| Formula | Space group | Case | Method | Remark | Result | expt. |
|---|---|---|---|---|---|---|
| ZrAuIn | F-43m | - | LAK | - | heat of formation -0.5 eV per atom | - |
| stannite Ag2ZnSnS4 | - | +0.5% biaxial strain in the (001) plane | r2SCAN meta-GGA | - | strain energy Es 0.210 meV per atom; average in-plane stress (σxx + σyy)/2 (tensile > 0) 0.293 GPa | - |
| triclinic Zr4Ta | No. 2 | - | HSE06 hybrid DFT | doubtful: it relaxed to a cell whose proportions differ from the given one's by over 8% | calculated bandgap 0.0 eV | - |
| MgTaCu4 | F-43m | - | SevenNet-l3i5 (machine-learned potential) | - | G_VRH 51.18 GPa; Young's modulus (Voigt–Reuss–Hill average) 136.1 GPa; C11 182.6 GPa; C12 108.3 GPa; C44 63.46 GPa; Poisson's ratio νH in the Hill approximation 0.330 | - |
| chalcopyrite CuAlTe2 | - | -0.8% biaxial strain in the (001) plane | GLLB-SC | - | calculated minimum vertical band gap 2.504 eV | unstrained CuAlTe2 (I-42d): band gap = 2.06 eV |
| ZrRu2Sn | Fm-3m | - | HSE06 hybrid DFT | without LO-TO splitting | highest Γ-point phonon frequency 224 cm^-1 | - |
| rhombohedral CdB2GeO6 | No. 148 | - | r2SCAN meta-GGA | - | V/N 10 Å3/atom | - |
| Ba2MgAgAu4Zn4 | C2/m | - | HSE06 hybrid DFT | - | heat of formation -0.5 eV per atom | - |
| LuTaAs2 | P63/mmc | - | SevenNet-0 (machine-learned potential) | - | lowest zone-centre optic mode frequency (negative when imaginary) 48.41 cm^-1 | - |
| monoclinic Sc3In3Ga2N8 | No. 10 | - | DFT-LDA | doubtful: it includes the strain energy of another functional's geometry | heat of formation -1.1 eV per atom | - |
| tetragonal HfScInAl | No. 139 | - | r2SCAN meta-GGA | - | ρ 7.480 g/cm³; average nearest-neighbour interatomic distance 2.980 Å; a-axis lattice constant 4.363 Å; lattice parameter c 17.04 Å; ⟨dNN⟩ (Hf site, 12-fold coordination) 3.062 Å | - |
| GaAl3P2Bi2 | R3m | - | r2SCAN meta-GGA | - | a-axis lattice constant 4.178 Å; lattice parameter c 41.17 Å; ρ 5.048 g/cm³; average nearest-neighbour interatomic distance 2.490 Å; min. Ga–1NN distance 2.500 Å; maximum first-shell bond length around gallium 2.733 Å | - |
| rhombohedral Hf2ZnN | No. 166 | - | PET-MAD-S 1.6 (machine-learned potential) | without LO-TO splitting | highest Γ-point phonon frequency 530 cm^-1 | - |
| trigonal Al2WO6 | No. 162 | - | TASK | - | me* 2.09 m0 | - |
| monoclinic MgHgZnSSe2 | No. 9 | - | r2SCAN meta-GGA | - | me* 0.15 m0 | - |
| rhombohedral Cd2Sc3InO8 | No. 166 | -1.2% biaxial strain in the (0001) plane | HSE06 hybrid DFT | - | calculated minimum vertical band gap 4.138 eV | - |
| La2Y2Ge2O | I4/mmm | - | LAK | doubtful: it includes the strain energy of another functional's geometry | heat of formation -1.5 eV per atom | - |
| orthorhombic Cs2P2SO5 | No. 44 | +2% biaxial strain in the (001) plane | PET-OMat-S (machine-learned potential) | - | V/N 26 Å3/atom | - |
| monoclinic FrRb2I2Br | No. 8 | - | DFT (PBEsol) | - | me* 0.33 m0 | - |
| monoclinic SO3 | No. 14 | +3% biaxial strain in the (010) plane, other dimensions held | PET-OMAD-S+D3(BJ) (machine-learned potential) | without LO-TO splitting | highest Γ-point phonon frequency 1482 cm^-1 | - |
| trigonal Hg4SiGe3Te4 | No. 156 | - | r2SCAN meta-GGA | without LO-TO splitting | highest Γ-point phonon frequency 225 cm^-1 | - |
| ZrCu2Ga | Fm-3m | - | SevenNet-0 (machine-learned potential) | - | lowest zone-centre optic mode frequency (negative when imaginary) 104.2 cm^-1 | - |
| orthorhombic CuSiO3 | No. 51 | -1% biaxial strain in the (001) plane | SevenNet-0+D3(BJ) (machine-learned potential) | not the ground state | V/N 11 Å3/atom | unstrained CuSiO3 (R-3): volume = 15.50 Å³/atom (diffraction) |
| tetragonal Pb5Au2O8 | No. 139 | on the lattice of Ba5Au2O8 | MACE-MPA-0 (machine-learned potential) | without LO-TO splitting | highest Γ-point phonon frequency 447 cm^-1 | - |
| monoclinic K2PbHfTe4 | No. 10 | at 1.5 GPa | DFT (PBEsol) | - | V/N 33 Å3/atom | - |
| rhombohedral Ge5S2Se2Te | No. 160 | - | DFT (PBEsol) | - | C13 30.00 GPa; C33 56.71 GPa; C44 37.28 GPa; Poisson's ratio νH in the Hill approximation 0.242; polycrystalline longitudinal sound velocity 4.055 km/s; speed of sound (shear waves, polycrystal) 2.365 km/s | - |
| C40 CrSi2 | No. 180 | +1.5% uniaxial strain along [11-20] | DFT (PBEsol) | - | V/N 12 Å3/atom | unstrained CrSi2 (P6422): volume = 12.02 Å³/atom (diffraction) |
| tetragonal YRh3P | No. 107 | - | r2SCAN meta-GGA | - | calculated bandgap 0.0 eV | - |
| rhombohedral GeC | No. 160 | on the lattice of SiC | DFT (PBEsol) | - | lowest zone-centre optic mode frequency (negative when imaginary) 77.81 cm^-1; relative permittivity εr (electronic contribution, averaged over directions) 7.350; directionally averaged long-wavelength refractive index 2.711; birefringence (ne − no) 0.030 | - |
| orthorhombic Mg2Zn3S2Te3 | No. 44 | - | r²SCAN+D3(BJ)-ATM | - | me* 0.18 m0 | - |
| orthorhombic LaScNi2Al4 | No. 38 | - | r2SCAN meta-GGA | - | EPC constant λ 0.876; conduction-electron mean free path at 300 K 3.376 nm | - |
| cubic RbBaHgAs | No. 216 | - | PET-OMAD-S (machine-learned potential) | - | V/N 32 Å3/atom | - |